LuCl2 (space group No. 194) by r2SCAN+D4 -> V/N 24.3 Å³/atom
LuCo4B4 (space group No. 137) by r2SCAN -> V/N 9.4 Å³/atom
NiZnAs (space group P-42m) by r2SCAN -> V/N 14.6 Å³/atom
Bi16HgZr15O56 (space group P1) by r2SCAN -> V/N 14.8 Å³/atom
LuZnAsO (space group No. 129) by HSE06 -> V/N 16.8 Å³/atom
Cd2TeSe (space group P-4m2) by r2SCAN+rVV10 -> V/N 31.4 Å³/atom
GaCr2RhO6 (space group Pna21) by HSE06 -> V/N 10.3 Å³/atom
Pd5In8 (space group No. 221) by r2SCAN -> V/N 20.5 Å³/atom
LiBeAl3Si33C36 (space group No. 8) by r2SCANh -> V/N 10.2 Å³/atom
ScGaN2 (space group No. 156) by r2SCAN -> V/N 11.7 Å³/atom
CoO2H (space group P63/mmc) by r2SCAN+rVV10 -> V/N 7.5 Å³/atom [observed: volume = 7.77 Å³/atom (diffraction)]
SrLaInSiO6 (space group No. 146) by r2SCAN -> V/N 11.8 Å³/atom